First-principles data

crystal	space group	system	functional	result	lab value
Mg3N2	Ia-3	Fe on Mg's site	the study of a defect in HSE06 (with r²SCAN's lattice and size correction)	HSE06 donor charge transition level below the conduction band minimum 0.88 eV; HSE06 energy separation between the deepest defect level and the nearest band edge 0.88 eV	-
loellingite FeAs2	-	start: r²SCAN	GW (G0W0@r²SCAN)	calculated E_gap 0.49 eV	band gap = 0.2 eV (marcasite, single crystal, electrical resistivity)
Ag2SnSe3	Cmc21, #36	-	r2SCAN	r2SCAN electronic dielectric constant 10.87	-
rock salt SrO	-	-	r²SCAN+rVV10	volume per atom 17.0 A^3/atom	volume = 17.19 Å³/atom (298 K, diffraction)